crystal	symmetry	system	functional	result	measured
tetragonal RbBrF$_4$	I4/mcm	-	PBE0	volume per atom 20.4 Å³ per atom	-
LiNbO3-type MgSnO$_3$	-	-	r²SCANh	calculated minimum vertical gap between the valence and conduction bands 4.27 eV; density ρ 5.76 g/cc	-
cubic SiO$_2$	I$\bar{4}$3m	-	HSE06	calculated minimum vertical gap between the valence and conduction bands 7.66 eV	SiO2 (P42/mnm): optical gap = 8.75 eV (single crystal, 290 K, optical absorption threshold)
triclinic Ba$_3$Ge$_7$S$_{17}$	P1	compare: mixture	RPBE against the same mixture	E$_{RPBE}$(compound) − E$_{RPBE}$(competing-phase mixture) 54 meV/atom	-
MnF2	Pnma	-	r²SCAN+U+rVV10	largest local moment 4.24 μ_B; magnetization 0.00 T; min(E$_{non}$-FM) − E$_{FM}$ -10 meV per magnetic atom	MnF2 (rutile, P42/mnm): ordered moment = 5 μB (for Mn)
tetragonal Na$_5$LiO$_2$Te	P4/mmm	-	PBE	volume per atom 22.4 Å³ per atom	-
monoclinic Tl$_2$Hg$_3$S$_4$	C2	-	optB88-vdW	density ρ 7.75 g/cc	-
tetragonal ordered Ba$_{0.5}$Sr$_{0.5}$Te$_2$	I422	-	r²SCAN+rVV10	density ρ 5.55 g/cc; E$_{hull}$ (compound itself excluded from the hull) 19 meV/atom; cohesive energy (E$_{coh}$) 3.74 eV atom⁻¹	-